Simulation summary

When Ge3Ir2Se3 [R-3, No. 148] is calculated with r²SCAN+rVV10, the volume is 19.8 Å³/atom.
We ran r²SCAN on BaHgSr [I4mm, No. 107] and found that its volume is 42.0 Å³/atom.
When CdIn2Zr [P4/mmm, No. 123] is calculated with GGA-PBEsol, the volume is 20.9 Å³/atom.
When AlNi2Zr [P6_3/mmc, No. 194] (NM calculation) is calculated with r²SCAN, the volume is 14.5 Å³/atom.
We ran r²SCAN+rVV10 on CSi [P-6m2, No. 187] and found that its volume is 10.4 Å³/atom. Measurements on CSi (R3m) find a volume of 10.35 Å³/atom (diffraction).
We ran r²SCAN on BIrNb [Pnma, No. 62] and found that its volume is 12.6 Å³/atom.
When B1 CsH is calculated with HSE, the volume is 32.6 Å³/atom. Experimentally, it has a volume of 32.40 Å³/atom (diffraction).
We ran r²SCAN on F6Hg2Sr [I4/mmm, No. 139] and found that its volume is 14.9 Å³/atom.
When HgKLiS2 [P3m1, No. 156] is calculated with r²SCAN, the volume is 23.5 Å³/atom.
We ran r²SCAN+rVV10 on Br4Cs2S [P4/mmm, No. 123] and found that its volume is 40.6 Å³/atom.
We ran GGA-PBEsol on Ag6CdZn [Fm-3m, No. 225] and found that its volume is 16.7 Å³/atom.
When BaIr2Si [P4mm, No. 99] is calculated with r²SCAN, the volume is 22.8 Å³/atom.